DFT results

Within PW91, trigonal scandium indium nitride Sc2InN3 in P-3m1 is found to have a calculated direct band gap of 2.119 eV.
Within PBE0, rhombohedral ZrSiC2 in R3m (+3% biaxial strain in the (0001) plane) is found to have a calculated direct band gap of 2.612 eV.
Within HSEsol, monoclinic TiSiN2O in Cc (on the lattice of GeSiN2O) is found to have a calculated direct band gap of 4.132 eV.
Within B3LYP, LaNbO4 in P-4m2 is found to have a calculated direct band gap of 3.791 eV. In experiments on LaNbO4 (monoclinic fergusonite, C2/c), the band gap is 4.35 eV (powder, UV-vis diffuse reflectance).
Within HSE06@PBE, orthorhombic GaB3N2As2 in Pmm2 is found to have a calculated direct band gap of 1.899 eV.
Within DFT-HSE06, monoclinic SnC3O8 in C2 is found to have a calculated direct band gap of 4.819 eV.
Within PBE0, trigonal Mo4S4SeTe3 in P3m1 is found to have a calculated direct band gap of 1.557 eV.
Within SCAN, cubic cesium lithium gallium chloride Cs2LiGaCl6 in Fm-3m is found to have a calculated direct band gap of 3.150 eV.
monoclinic GeSi2N4 in P21/m (+2% uniaxial strain along [010], other dimensions held) was studied in DFT-PBEsol, where its calculated direct band gap equals 3.617 eV.
hexagonal lanthanum oxide in P6/mmm (+1% biaxial strain in the (0001) plane) was studied in HSE06@PBE, where its calculated direct band gap equals 3.486 eV. As measured, La2O3 (C-form, Ia-3) has an optical gap of 5.6 eV (film, onset of strong absorption, UV absorption edge).
Within SCAN, skutterudite iridium triarsenide is found to have a calculated direct band gap of 0.231 eV.
tetragonal Zn2SSe in P-4m2 (-0.75% biaxial strain in the (110) plane) was studied in PBE+D3(BJ), where its calculated direct band gap equals 1.640 eV.
wurtzite GaP in P63mc (-0.75% biaxial strain in the (0001) plane) was studied in GW (G₀W₀@PBE), where its calculated direct band gap equals 2.272 eV. As measured, GaP (P63mc) has a band gap of 2.19 eV (nanostructure, film, 10 K, photoluminescence excitation).
trigonal indium gallium scandium nitride InGa2ScN4 in P3m1 (+1% uniaxial strain along [0001], other dimensions held) was studied in HSEsol, where its calculated direct band gap equals 2.151 eV.
Within GLLB-SC, Ca2NH in P-3m1 (on the lattice of Ca2NF) is found to have a calculated direct band gap of 4.125 eV.
Within HSE06@PBE, hexagonal silica in P6222 (-2% biaxial strain in the (0001) plane) is found to have a calculated direct band gap of 7.551 eV. Measurements on unstrained SiO2 (P42/mnm) find an optical gap of 8.75 eV (single crystal, 290 K, optical absorption threshold).